Computed values

SrMg$_5$ (P6/mmm, no. 191) was studied in HSE12s, where its B$_0$ equals 30 GPa. Within MACE-MPA-0 (machine-learned potential), Sc$_2$InS (R$\bar{3}$m, no. 166) (remark: without LO-TO splitting) is found to have an ω$_{max}$(Γ) of 307 cm^-1. Ti2HfMoSe8 (Cm, monoclinic) was studied in rVV10, where its enthalpy of formation equals -0.8 eV/atom. C$_4$H$_6$N$_6$O$_3$ (C2/c, no. 15) (under biaxial strain of -1.2% in the (001) plane) was studied in r²SCAN+D3(BJ) (remark: doubtful), where its reciprocal of the direction-averaged inverse hole effective mass equals 4.268 m_e. Within r²SCAN+rVV10, TaNb$_2$WTe$_8$ (Imm2, no. 44) is found to have a density of states N(E) averaged over approximately E$_F$ ± 0.4 eV of 0.617 states/eV per atom. Y4Hf3Ge3O18 (Cm) was studied in r2SCAN, where its mean Ge-site bond distance (CN = 6) equals 1.913 angstrom. Within WC, L12 TiCo$_3$ (Pm$\bar{3}$m, no. 221) (under biaxial strain of -1.5% in the (110) plane) is found to have a density of states N(E) averaged over approximately E$_F$ ± 0.2 eV of 1.365 states/eV per atom, a Fermi-surface average of v$_F$ of 2.359 10⁵ m/s and a maximum site-projected spin moment of 0.000 μ_B. ordered Mg$_{0.25}$Cd$_{0.75}$Se$_{0.75}$Te$_{0.25}$ (Amm2, no. 38) was studied in PBEsol (remark: without LO-TO splitting), where its ω$_{max}$(Γ) equals 256 cm^-1. Within HSE06+D3(BJ), C$_4$H$_5$N$_3$O$_2$ (P1, no. 1) (at 4.5 GPa) is found to have a cell volume per atom of 8 A^3/atom. In the lab, C4H5N3O2 (P1) at ambient pressure shows a volume of 9.69 Å³/atom (105 K, diffraction). Within r2SCAN, SnHg4SeTe4 (Imm2) is found to have a volumetric mass density of 6.949 g/cm3, an average nearest-neighbour interatomic distance of 2.809 angstrom, a lattice parameter along the a axis of 4.678 angstrom, a unit-cell parameter b of 23.23 angstrom, a c-axis lattice parameter of 6.641 angstrom and a mean Sn-site bond distance (CN = 4) of 2.990 angstrom. Within r2SCAN, RbAlP (C2/m, no. 12) (at the lattice parameters of RbInP) is found to have a B$_0$ of 13 GPa. Within MN12-SX, ZrPtS3Se (Pm) is found to have a theoretical E$_g$^dir of 1.771 eV.